Computed values

BeCN2 (space group I-4m2), -2% uniaxial strain along [001]
functional: LDA
volume: 9.0 Å³/atom

GaOsNbSr (space group F-43m, No. 216)
functional: HSE06
theoretical band gap: 0.86 eV

Mo3SnSe8 (space group R-3, No. 148)
functional: PBEsol
transverse speed of sound in a polycrystal: 2.752 km/s
elastic Debye temperature: 332.6 K

YPbO2Cl (space group I4mm)
functional: r2SCAN
volume: 19.5 Å³/atom

Ag2IrRuLa4 (space group Pm, No. 6)
functional: BEEF-vdW
energy of formation: -0.46 eV/atom

ZnMgSi2P4 (space group Cm, No. 8)
functional: HSE06
highest zone-centre vibration of the computed cell: 516.1 cm⁻¹
energy of mixing from MgSiP2 and ZnSiP2 in the Cm structure: 9.361 meV/atom

Cu2Y2Zn2As3P (space group Cm, No. 8)
functional: PET-MAD-S 1.6 (machine-learned potential)
energy of formation: -0.84 eV/atom

Y2Se3 (space group R-3c, No. 167)
functional: AM05
mean electron mass: 0.83 m_e

PbTe (space group P4_2/mnm, No. 136), on the lattice of HgTe
functional: LDA+U+SOC
remark: without LO-TO splitting
top optical phonon: 192 cm-1
observed: unstrained PbTe (Fm-3m): highest zone-centre phonon 31.7 cm⁻¹ (a transverse optical mode, at 300 K)

TaLiNaCsS4 (space group I-4, No. 82)
functional: PBEsol
remark: without LO-TO splitting
top optical phonon: 430 cm-1

FeLaO3 (space group Imma, No. 74)
functional: r2SCAN
remark: doubtful; without LO-TO splitting
top optical phonon: 677 cm-1
observed: FeLaO3 (Pnma): highest zone-centre phonon 641.9 cm⁻¹ (powder, 80 K, Raman)

wurtzite GaN (space group P6_3mc, No. 186), +3% biaxial strain in the (11-20) plane
functional: HSE06
theoretical band gap: 2.64 eV
observed: unstrained GaN (wurtzite, P63mc): band gap 3.4 eV (at Γ)